{"compound": "VTa3Ti4", "space_group": "#229", "system": "non-spin-polarized", "method": "DFT-r2SCAN", "bulk modulus B [GPa]": 151}
{"compound": "GaMn2CuTe4", "space_group": "#121", "method": "DFT-HSE06", "calculated bandgap [eV]": 1.84}
{"compound": "Mg2HgZnPo4", "space_group": "Pmn21", "method": "r2SCAN+rVV10", "ΔE_f [eV per atom]": -0.42}
{"compound": "AlMoZr", "space_group": "#63", "method": "DFT-r2SCAN", "cell volume per atom [Å^3/atom]": 17.9}
{"compound": "Mn2NaKO4", "space_group": "#31", "method": "r2SCAN+U+rVV10", "cell volume per atom [Å^3/atom]": 11.8}
{"compound": "AlOF", "space_group": "Pmn21", "method": "r2SCANh", "ΔE_f [eV per atom]": -3.51}
{"compound": "ZnAgBS3", "space_group": "#20", "method": "r2SCANh", "calculated bandgap [eV]": 3.10}
{"compound": "BaMn(CO3)F2", "space_group": "P63/m", "measured": "volume 12.95 Å³/atom (diffraction)", "method": "r2SCAN+U", "cell volume per atom [Å^3/atom]": 12.9}
{"compound": "wurtzite cadmium(II) selenide", "space_group": "#186", "system": "gap: G0W0, wavelength: 589, thickness: 500", "method": "r2SCAN+rVV10 with independent particles and G0W0's gap, where absorption reaches 1 per μm", "absorption onset (α = 1 μm⁻¹) [eV]": 1.85}
{"compound": "KPO3", "space_group": "Pbcm", "method": "DFT-HSE06", "calculated bandgap [eV]": 7.33}
{"compound": "UB", "space_group": "#12", "method": "DFT-r2SCAN", "bulk modulus B [GPa]": 196}
{"compound": "Pm4CaS4", "space_group": "#156", "method": "r2SCAN+rVV10", "remark": "4f moments left out", "magnetic moment [μ_B/atom]": 0.00}
{"compound": "CuNiLiGe", "space_group": "#216", "method": "DFT-r2SCAN", "mass density [g/cc]": 7.17, "energy relative to competing phases [meV atom⁻¹]": 55, "crystal binding energy relative to isolated atoms [eV per atom]": 3.73, "DOS at E_F [per eV per atom]": 0.39}
{"compound": "CrFeO3", "space_group": "#12", "method": "DFT-r2SCAN", "magnetic moment [μ_B/atom]": 0.00}
{"compound": "Mn4Cs2Sb3H", "space_group": "#38", "method": "r2SCAN+rVV10", "ΔE_f [eV per atom]": -0.30}
{"compound": "CsTl4I5", "space_group": "C2/m", "method": "DFT-PBE", "cell volume per atom [Å^3/atom]": 48.0}
{"compound": "Al2ReMo", "space_group": "#99", "method": "DFT-PBE", "cell volume per atom [Å^3/atom]": 14.9}
{"compound": "Be2SeI2", "space_group": "#119", "method": "DFT-r2SCAN", "ΔE_f [eV per atom]": -0.73}
{"compound": "BiSrRb", "space_group": "#194", "method": "DFT-r2SCAN", "ΔE_f [eV per atom]": -0.84}
{"compound": "trititanium tetranitride", "space_group": "#12", "method": "the RPA on formation and cohesion (on PBEsol's orbitals)", "RPA atomization energy per atom [eV per atom]": 6.02}
{"compound": "Bi3Al2Te3I2Br7", "space_group": "Cm", "method": "r2SCAN+D4", "ΔE_f [eV per atom]": -0.81}
{"compound": "CsCuCl3", "space_group": "P6122", "method": "DFT-r2SCAN", "mass density [g/cc]": 3.62, "energy relative to competing phases [meV atom⁻¹]": -21, "crystal binding energy relative to isolated atoms [eV per atom]": 3.11}
{"compound": "Ni2Ti2GeSi", "space_group": "#26", "method": "DFT-PBE", "calculated bandgap [eV]": 0.00}
{"compound": "RbBaCuO2", "space_group": "Cmcm", "system": "no spin", "method": "DFT-r2SCAN", "mass density [g/cc]": 5.12, "crystal binding energy relative to isolated atoms [eV per atom]": 4.20}